Simulation summary

optB88-vdW run on tetragonal bismuth oxyiodide in P4/nmm, nanosheet, 2 layers finished: ionization energy = 6.48 eV
PBEsol run on TlBiSe2 in R-3m, Co substituting for Tl, under +2% of biaxial strain in the (0001) plane (on the ordered crystal's own axes), 1 in 7 (remark: doubtful: the moment doesn't fit the electron count, so bands are partly filled on this k-mesh) finished: M_tot per cell = 2.249 Bohr magnetons, maximum atom-resolved spin moment = 1.776 Bohr magnetons
r2SCAN run on orthorhombic BaSrBi(010) surface in Imm2, 10.4 Å film finished: vacuum work function = 2.25 eV
revPBE+D3(BJ) run on monoclinic Ag2Cu3Al5(010) surface in C2/m, 6.2 Å film (remark: doubtful: it includes the strain energy of another functional's geometry) finished: surface energy = 1.89 J/m²
PBEsol run on trigonal Ga2AlPAs2 in P3m1, neutral Cu interstitial (Cu_i), 24-atom cell finished: greatest distance moved by any host atom = 0.044 Å
r2SCAN run on FeB-type LaSi in Pnma, (010) surface, 8.0 Å film (remark: doubtful: it includes the strain energy of another functional's geometry) finished: surface energy = 0.87 J/m²
LDA run on WSeTe in R3m, sheet, 4 layers (remark: doubtful: the gap is so narrow that the bands may be crossed or inverted) finished: computed smallest direct gap = 0.099 eV
PBEsol+D3(BJ) run on MgCdZn4O6 in Pmm2, neutral Zn interstitial, 24-atom cell, from the pure elements (remark: doubtful: it includes the strain energy of another functional's geometry) finished: defect formation energy = 2.22 eV
PBEsol run on tetragonal Ti4CN in I-4m2 finished: DOS near EF (about ±0.2 eV) = 0.526 states/eV per atom
PBE run on L10 NiFe in P4/mmm finished: DOS near EF (about ±0.4 eV) = 0.765 states/eV per atom, spin polarisation near the Fermi level = -40.50 %, maximum atom-resolved spin moment = 2.635 Bohr magnetons; vs experiment: Fe0.5Ni0.5 (alloy, Fm-3m): ordered moment 2.54 μB (single crystal, for Fe, 300 K, disordered, neutron scattering)
PBEsol run on monoclinic BPS2O2 in C2 finished: polycrystalline transverse sound velocity = 4.101 km/s, Debye temperature from elastic wave velocities = 545.4 K
optB88-vdW run on trigonal HfTiSSe3 in P3m1, neutral native Ti interstitial (Ti_i), 24-atom cell, from the pure elements (remark: doubtful: it includes the strain energy of another functional's geometry) finished: defect formation energy = -1.30 eV
revTPSS run on CdSnF6 in R-3, In substituting for Cd, 1 in 4 (remark: doubtful) finished: M_tot per cell = 0.000 Bohr magnetons, maximum atom-resolved spin moment = 0.000 Bohr magnetons
HSE06 run on triclinic BiSbP2O10 in P-1 finished: computed Eg = 2.73 eV
r2SCAN run on monoclinic PbSi5C6 in Cm finished: mass density = 5.081 g cm⁻³, mean distance to the closest neighbouring atom = 1.905 Å, unit-cell edge length a = 13.91 Å, b lattice parameter = 3.174 Å, lattice parameter c = 6.383 Å, conventional unit-cell parameter β = 103.3 deg
PET-OMat-S (machine-learned potential) run on trigonal VNbCN in P3m1 finished: G_Hill = 130.6 GPa, Young's modulus E in the Hill approximation = 340.6 GPa, C11 = 495.7 GPa, C12 = 181.0 GPa, C13 = 180.3 GPa, C33 = 540.3 GPa
r2SCAN run on ZrTi3O8 in Pm, neutral O vacancy (site 3 of 8), 24-atom cell, from the pure elements (remark: doubtful: it includes the strain energy of another functional's geometry) finished: defect formation energy = 6.37 eV
PBE run on rhombohedral NbSiC2(11-20) surface in R3m, 6.4 Å film finished: mean distance to the closest neighbouring atom = 1.896 Å, slab thickness d between the centres of the outermost atoms = 4.854 Å, min. internuclear distance = 1.807 Å
r2SCAN run on tetragonal KGaF4 (potassium tetrafluorogallate) in I-4m2, Zn dopant on a Ga site (ZnGa), 1 in 5 (remark: doubtful) finished: substitution energy E_sub = 4.12 eV
vdW-DF-C09 run on VO2 (vanadium dioxide), (100)-oriented slab, about 11 Å thick finished: DOS near EF (about ±0.2 eV) = 0.468 states/eV per atom, spin polarisation near the Fermi level = 84.33 %, maximum atom-resolved spin moment = 1.234 Bohr magnetons
PBE run on tetragonal Hf2Au in I4/mmm finished: atomic volume = 20.5 Å3/atom; vs experiment: volume 20.19 Å³/atom (diffraction)
LDA run on hexagonal BN (boron nitride) in P-6m2, nanosheet, 1 layer finished: cleavage energy Ecl = 0.34 J/m²
PBEsol run on monoclinic GeSi2C2Sn in Cm, neutral antisite Sn on the Ge sublattice (SnGe), 36-atom cell, from the pure elements finished: defect formation energy = 1.26 eV
PBEsol run on trigonal Cd3S2Se in P3m1, neutral native Cd interstitial (Cd_i), 24-atom cell, from the pure elements (remark: doubtful: it includes the strain energy of another functional's geometry) finished: defect formation energy = 1.95 eV
PBEsol run on cubic EuTe (europium telluride) in Fm-3m, (001) surface, 15.9 Å film (remark: doubtful) finished: DOS near EF (about ±0.2 eV) = 0.736 states/eV per atom, spin polarisation near the Fermi level = 84.57 %
PBE+D4 run on monoclinic Cd5HgS3Te3 in Pm, neutral missing Cd atom (VCd) (site 2 of 5), 24-atom cell, from the pure elements finished: defect formation energy = 2.28 eV
PBEsol run on tetragonal Ta2NbC3(001) surface in I4/mmm, 13.5 Å film finished: vacuum work function = 3.73 eV
HSE06@PBE run on tetragonal Na2HgO2(110) surface in I4/mmm, 4.9 Å film finished: ionization energy = 6.09 eV
r2SCAN run on orthorhombic In6P5As in C222, Mg dopant on an In site (MgIn) (next to 1 As and 3 P), 1 in 12 finished: computed largest gap near EF = 0.996 eV, computed E_gap (HOMO-LUMO) = 0.000 eV
HSE06 run on galena (lead sulfide) finished: computed largest gap near EF = 0.730 eV, computed E_gap (HOMO-LUMO) = 0.730 eV; vs experiment: band gap 0.42 eV (NaCl type, 300 K, direct)
GLLB-SC run on monoclinic SnSSe in P2/m finished: computed smallest direct gap = 1.669 eV
PET-OMat-S (machine-learned potential) run on hexagonal SrAgAs(11-20) surface in P63/mmc, 6.7 Å film finished: surface energy = 0.77 J/m²